First-principles data

ThPtC6 (space group P-3m1) by r2SCAN meta-GGA => heat of formation -0.24 eV/atom
Hg3Te2I2 (space group C2) by PBEsol, harmonic => softest optical mode frequency at q = 0 in GGA-PBEsol (negative if unstable) 19 1/cm, PBEsol maximum zone-center phonon frequency without the nonanalytic term 179 1/cm, lowest cell-doubling zone-boundary phonon frequency from PBEsol (imaginary frequencies given as negative) 7 1/cm, PBEsol frequency of the most unstable phonon mode (negative, or 0 if no mode is unstable) 0 1/cm, maximum phonon frequency (PBEsol) 181 1/cm, average phonon frequency (PBEsol) 73 1/cm
EuGeF6 (space group R-3m) by r2SCAN+rVV10 => heat of formation -3.32 eV/atom
GdCu2Sn2 (space group P4/nmm) by r2SCAN meta-GGA => mean atomic volume 20.4 Å3/atom
VSCl (space group Pmmn) by r2SCAN+rVV10 => heat of formation -1.39 eV/atom
TlCu2S2 (space group I4/mmm), no spin by r2SCAN meta-GGA => theoretical bandgap energy 0.00 eV
V3Si5P (space group C2) by r2SCAN meta-GGA => net magnetic moment μ 0.00 μB per atom
MgMnO2(OH)2 (space group P21/c) by r2SCAN+rVV10 => net magnetic moment μ 0.00 μB per atom
Pt8Si3 (space group Pm-3m) by r2SCAN meta-GGA => heat of formation -0.65 eV/atom
gold(I,III) chloride (space group C2/c), NM calculation by r2SCAN+D4 => mass per unit volume 5.38 g/cm^3; vs measured: AuCl2 (phase not stated): density = 5.1 g/cm³ (288 to 298 K)
MnPO4·6H2O (space group P1) by r2SCAN meta-GGA (remark: the magnetic order is undecided) => largest local moment 3.35 μB, magnetization 0.24 T, energy by which FM order is favored over the best competing order 0.0 meV per magnetic atom
BaBeSi2O6 (space group P1) by G0W0 with spin-orbit coupling => theoretical bandgap energy 8.68 eV
LaReN3 (space group Pm-3m) by DFT (PBE) => mass per unit volume 9.83 g/cm^3, E_hull (compound itself excluded from the hull) 7 meV/atom, atomisation energy per atom 6.33 eV/atom, DOS at the Fermi level 0.22 per eV per atom
Ca2FeIrO6 (space group P21/c) by r2SCAN meta-GGA => mass per unit volume 6.22 g/cm^3, E_hull (compound itself excluded from the hull) 7 meV/atom, atomisation energy per atom 5.39 eV/atom, DOS at the Fermi level 0.08 per eV per atom
Tl7Sb6S13 (space group R-3) by r2SCAN meta-GGA => heat of formation -0.37 eV/atom
ordered In0.5Ga0.5Te (space group P-3m1) by DD-r2SCANH with spin-orbit coupling => theoretical bandgap energy 1.19 eV
CdI2-type magnesium iodide by diffusion Monte Carlo on cohesion (with LDA's fixed nodes, against r2SCAN+rVV10) => ΔE_coh (DMC − DFT) -0.10 eV/atom
ordered EuI1.5Br0.5 (space group Pmc21) by r2SCAN+rVV10, under hydrostatic pressure => bulk modulus under hydrostatic pressure 26 GPa
Ba2(CN2)Cl2 (space group C2/m) by r2SCAN+rVV10 => B_0 41 GPa
LuZnON (space group P3m1) by r2SCAN meta-GGA => mass per unit volume 8.82 g/cm^3, E_hull (compound itself excluded from the hull) 26 meV/atom, atomisation energy per atom 5.30 eV/atom
TbPtSi (space group P63/mmc) by DFT (PBE) => mean atomic volume 20.3 Å3/atom; vs measured: TbPtSi (Pnma): volume = 18.48 Å³/atom (diffraction)
rhombohedral LaNiO3, double counting: following, kelvin: 600 by PBEsol+DMFT at 600 K with no U on the anions => magnetic-ion character at the poorer band edge in DMFT, set to 0 if gapless or if a wide band determines the gap 20 %
NbSCl3 (space group C2/c) by r2SCAN+rVV10 => mean atomic volume 24.5 Å3/atom
Cu(IO3)3 (space group R-3) by r2SCAN+rVV10 => mean atomic volume 13.7 Å3/atom